Simulation summary

hybrid DFT (HSE06) gives tetragonal Ta<sub>2</sub>W<sub>2</sub>Al in I4/mmm a computed band gap E<sub>g</sub> of 0.00 eV.

r2SCANh predicts that LaMoN3 in Pmc21 has a computed band gap E<sub>g</sub> of 2.00 eV.

Measurements on SrZnO2 (Pnma) find a band gap of 3.95 eV (nanostructure, optical absorption edge). DD-RSH-CAM+SOC predicts that rhombohedral SrZnO<sub>2</sub> in R-3m (-2% equibiaxial strain in (10-10)) has a computed band gap E<sub>g</sub> of 5.59 eV.

HISS gives tetragonal Mo<sub>7</sub>Cu in P4/mmm (in the Mo<sub>7</sub>Ag lattice) a computed band gap E<sub>g</sub> of 0.00 eV.

DD-RSH-CAM+SOC gives tetragonal LaNaOS in P4/nmm a computed band gap E<sub>g</sub> of 4.88 eV.

PBEsol+D3 gives SrMg2AsP in P3m1 (3 + 3 superlattice) a computed band gap E<sub>g</sub> of 1.24 eV.

hybrid DFT (HSE06) predicts that tetragonal ordered CsMg<sub>0.5</sub>Cd<sub>0.5</sub>P in P-4m2 has a computed band gap E<sub>g</sub> of 1.55 eV.

GW (G₀W₀@PBE) gives cubic Rb<sub>3</sub>PSe<sub>4</sub> in I-43m a computed band gap E<sub>g</sub> of 3.50 eV.